hexagonal Nb<sub>4</sub>WC<sub>2</sub>N<sub>3</sub> [P-6m2, no. 187]; DFT-PBE; mass density 9.415 g cm⁻³; mean distance to the closest neighbouring atom 2.224 Å; a-axis lattice constant 2.970 Å; c-axis length 14.35 Å; mean bond length between the W site and its 6 nearest neighbours 2.208 Å
cubic Cs<sub>2</sub>AgScCl<sub>6</sub> [Fm-3m, no. 225]; DFT-PBE; mass density 3.530 g cm⁻³; mean distance to the closest neighbouring atom 2.786 Å; a-axis lattice constant 10.59 Å; mean bond length between the Sc site and its 6 nearest neighbours 2.511 Å [expt.: a = 10.452 Å (elpasolite (cubic K2NaAlF6 type), powder X-ray diffraction)]
AlBP2 [C2/m]; rev-vdW-DF2; mass density 2.627 g cm⁻³; mean distance to the closest neighbouring atom 2.019 Å; a-axis lattice constant 11.90 Å; lattice constant b 3.450 Å; c-axis length 6.220 Å; β (conventional cell) 99.13 °
rhombohedral GeSb<sub>2</sub>Se<sub>4</sub> [R3m, no. 160]; rev-vdW-DF2; mass density 5.765 g cm⁻³; mean distance to the closest neighbouring atom 2.793 Å; a-axis lattice constant 4.021 Å; c-axis length 39.00 Å; minimum pair distance r<sub>min</sub> around Ge sites 2.658 Å
cubic LiRhAl<sub>2</sub> [Fm-3m, no. 225]; DFT-PBE; mass density 4.954 g cm⁻³; mean distance to the closest neighbouring atom 2.613 Å; a-axis lattice constant 6.033 Å; mean bond length between the Al site and its 8 nearest neighbours 2.613 Å [expt.: a = 5.977 Å (diffraction)]
triclinic LiAgCO<sub>3</sub> [P1, no. 1], P1 order with 67% unlike pairs; DFT-PBEsol; mass density 4.054 g cm⁻³; mean distance to the closest neighbouring atom 1.538 Å; a-axis lattice constant 4.620 Å; lattice constant b 6.848 Å; c-axis length 9.266 Å
orthorhombic YScAlN<sub>3</sub> [Imm2, no. 44]; DFT (r2SCAN); mass density 4.830 g cm⁻³; mean distance to the closest neighbouring atom 2.157 Å; a-axis lattice constant 3.152 Å; lattice constant b 4.659 Å; c-axis length 9.499 Å; mean bond length between the Al site and its 6 nearest neighbours 2.194 Å
orthorhombic Pb<sub>4</sub>Bi<sub>2</sub>PN [Amm2, no. 38]; DFT (r2SCAN); mass density 9.863 g cm⁻³; mean distance to the closest neighbouring atom 2.790 Å; a-axis lattice constant 5.449 Å; lattice constant b 3.584 Å; c-axis length 22.27 Å; average first-shell bond length around the Pb site 2.699 Å
monoclinic AuCu<sub>7</sub>O<sub>4</sub> [P2/m, no. 10]; DFT (r2SCAN); mass density 7.271 g cm⁻³; mean distance to the closest neighbouring atom 1.862 Å; a-axis lattice constant 4.301 Å; lattice constant b 5.979 Å; c-axis length 6.272 Å; β (conventional cell) 91.92 °
MgGeSb2 [R3m]; DFT-PBEsol; mass density 4.480 g cm⁻³; mean distance to the closest neighbouring atom 2.663 Å; a-axis lattice constant 4.452 Å; c-axis length 22.05 Å; mean bond length between the Ge site and its 4 nearest neighbours 2.728 Å
trigonal CoIr<sub>3</sub>Ni<sub>2</sub>Si<sub>3</sub> [P3m1, no. 156]; DFT-PBE; mass density 10.65 g cm⁻³; mean distance to the closest neighbouring atom 2.397 Å; a-axis lattice constant 3.540 Å; c-axis length 12.03 Å; mean bond length between the Ir site and its 7 nearest neighbours 2.467 Å
hexagonal NbTiSi<sub>2</sub> [P-6m2, no. 187]; DFT-PBE; mass density 5.236 g cm⁻³; mean distance to the closest neighbouring atom 2.679 Å; a-axis lattice constant 2.941 Å; c-axis length 8.339 Å; mean bond length between the Nb site and its 6 nearest neighbours 2.707 Å
cubic Sr<sub>3</sub>Hg [Fm-3m, no. 225]; DFT-PBE; mass density 4.722 g cm⁻³; mean distance to the closest neighbouring atom 3.755 Å; a-axis lattice constant 8.671 Å; mean bond length between the Hg site and its 8 nearest neighbours 3.755 Å
Hf3SnS8 [I-42m]; DFT-PBEsol; mass density 6.293 g cm⁻³; mean distance to the closest neighbouring atom 2.476 Å; a-axis lattice constant 6.128 Å; c-axis length 12.79 Å; mean bond length between the Sn site and its 8 nearest neighbours 2.864 Å
orthorhombic Cs<sub>2</sub>Pb<sub>2</sub>F<sub>3</sub>Br<sub>3</sub> [Pmm2, no. 25]; DFT-PBEsol; mass density 5.189 g cm⁻³; mean distance to the closest neighbouring atom 2.699 Å; a-axis lattice constant 5.124 Å; lattice constant b 7.469 Å; c-axis length 8.169 Å; mean bond length between the F site and its 2 nearest neighbours 2.458 Å
orthorhombic Sn<sub>2</sub>CO<sub>6</sub> [C222, no. 21]; DFT-PBE; mass density 3.806 g cm⁻³; mean distance to the closest neighbouring atom 1.639 Å; a-axis lattice constant 5.462 Å; lattice constant b 9.121 Å; c-axis length 6.051 Å; mean bond length between the Sn site and its 4 nearest neighbours 1.944 Å